Calculated properties

DFT (PBEsol) gives the ordered Cd0.2Hg0.8Te (100) surface in No. 119 (film 9.2 angstroms in thickness) an ionization potential (IP) of 4.95 eV.
B3PW91 predicts that SrCaZnS3 in No. 63 has a median optical transition energy E_med of 7.749 eV.
hybrid DFT (HSE06) gives the AuCuIn (001) surface in No. 139 (film 6.8 angstroms in thickness) (remark: doubtful: it includes the strain energy of another functional's geometry) a surface energy per unit area of 0.74 J/m^2.
rSCAN predicts that Sn3Ge6Si in Cm has a density of states N(E) averaged over approximately E_F ± 0.4 eV of 0.033 states/eV per atom.
WC predicts that a Hf atom occupying a Nb lattice site (14-fold site) in Nb3N in No. 62 (on 1 of 24 sublattice sites) has a density of states N(E) averaged over approximately E_F ± 0.4 eV of 0.564 states/eV per atom.
DFT (r2SCAN) predicts that the Cr2Ag2SbS6 (010) surface in No. 12 (film 5.4 angstroms in thickness) has a surface energy per unit area of 0.64 J/m^2.
vdW-DF2 predicts that CaMgHg2Zn3S7 in Cm (remark: doubtful: it includes the strain energy of another functional's geometry) has an E_f of -0.93 eV per atom.
DFT (r2SCAN) predicts that the CaRuCuSi2 (100) surface in No. 119 (film 9.9 angstroms in thickness) has a theoretical band gap of 0.00 eV.
MACE-MPA-0 (machine-learned potential) predicts that Hf2Zr2CoRuSi4 in Cm has a compression modulus of 158 GPa.
SCAN+rVV10 gives the RuRh3 (110) surface in No. 123 (film 5.7 angstroms in thickness) a theoretical band gap of 0.00 eV.
PET-OMat-S (machine-learned potential) gives a neutral vacancy on the Ti sublattice (site 2 of 2) in Hf3Ti4TaN8 in No. 166 (pure-element reservoirs, 32-atom supercell) a formation energy E_f of 2.57 eV.
DFT (r2SCAN) gives a B atom occupying a Ge lattice site (next to 4 Sn) in Sn5Ge7 in No. 143 (on 1 of 21 sublattice sites) an energy of substitution of 0.84 eV.
DFT (PBEsol) predicts that the (010) surface of Sr3Cu2O5 in Immm (5.9 Å film) has an ionization potential (IP) of 3.49 eV.
hybrid DFT (HSE06) predicts that neutral K in an interstitial position in BaSi2 (barium silicide) in No. 212 (supercell size: 24 atoms, chemical potential limit: Si-rich) (remark: doubtful: it includes the strain energy of another functional's geometry) has a formation energy E_f of 4.91 eV.
r2SCAN+SOC gives a neutral vacancy on the Y sublattice in YCu4P2 in No. 136 (pure-element reservoirs, 28-atom supercell) (remark: doubtful: it includes the strain energy of another functional's geometry) a formation energy E_f of 3.66 eV.
DFT (r2SCAN) predicts that the CoNi2Sn4 (110) surface in No. 12 (film 11.3 angstroms in thickness) has an average nearest-neighbor distance of 2.516 Å, a slab thickness between the outermost nuclei of 10.63 Å and a smallest interatomic separation of 2.481 Å.
DFT (r2SCAN) gives the BaAgSi (11-20) surface in No. 194 (film 8.7 angstroms in thickness) a density of states N(E) averaged over approximately E_F ± 0.2 eV of 0.904 states/eV per atom.
HISS gives the (010) surface of Ge6SiC in Cm (7.5 Å film) an ionization potential (IP) of 5.11 eV.
DFT (LDA) predicts that a Ge atom occupying an Au lattice site (site 1 of 2) in KAuCl4 (potassium chloroaurate) in No. 14 (on 1 of 4 sublattice sites) has a net magnetic moment of the simulation cell (spin only) of 1.002 μB and a largest local magnetic moment (spin contribution) of 0.394 μB.
r2SCAN+rVV10 predicts that the Ba2CdZnO2S2 (11-20) surface in No. 156 (film 6.1 angstroms in thickness) has an electron affinity χ of 2.13 eV.
HISS+SOC gives the (100) surface of BaS3 in Aea2 (10.3 Å film) a theoretical band gap of 2.63 eV. Experiment gives BaS3 (P-421m) a band gap of 2.51 eV (nanostructure, diffuse reflectance).
r2SCAN+SOC gives the TiRu2Ge (110) surface in No. 225 (film 4.3 angstroms in thickness) a vacuum work function of 4.39 eV.
PET-OMat-S (machine-learned potential) gives a Pd atom occupying a Ni lattice site in NiSeS in No. 198 (on 1 of 8 sublattice sites) an energy of substitution of 0.11 eV.
DFT (r2SCAN) gives a neutral vacancy on the B sublattice (site 3 of 3) in GaBPSb in No. 8 (pure-element reservoirs, 24-atom supercell) a formation energy E_f of 0.33 eV.
hybrid DFT (HSE06) predicts that Bi substituting for Cu (site 1 of 3) in Cu2C3S3 in P-1 (25% Bi) has a density of states N(E) averaged over approximately E_F ± 0.4 eV of 0.176 states/eV per atom.
DFT (PBEsol) gives CoCu6 in No. 166 a density of states N(E) averaged over approximately E_F ± 0.2 eV of 0.493 states/eV per atom, a spin polarization near the Fermi level of -35.61 %, a modulus of rigidity (Hill average) of 67.33 GPa, a Young's modulus (Voigt–Reuss–Hill average) of 179.3 GPa, an elastic modulus C11 of 297.4 GPa and an elastic modulus C12 of 133.3 GPa.
r2SCAN+D3(BJ)-ATM predicts that the Nb2TiMoC4 (100) surface in No. 119 (film 8.8 angstroms in thickness) has a density of states N(E) averaged over approximately E_F ± 0.2 eV of 0.450 states/eV per atom.
LDA+U predicts that GdYPd6In in P3m1 has a net magnetic moment μ of 0.79 μB/atom.
DFT (PBEsol) predicts that La3Pd2Si2N3 in No. 139 has an E_f of -1.26 eV per atom.
hybrid DFT (HSE06) gives the (100) surface of Y2Pt2Sn in P4/mbm (3.8 Å film) a theoretical band gap of 0.00 eV.
DFT (r2SCAN) predicts that Fe2P-type Pt2Ge has an E_f of -0.36 eV per atom.
DFT (r2SCAN) predicts that a neutral Cu-on-Au antisite defect (next to 8 Au and 2 Cu) in SrAu11Cu in No. 2 (pure-element reservoirs, 26-atom supercell) has a formation energy E_f of -0.04 eV.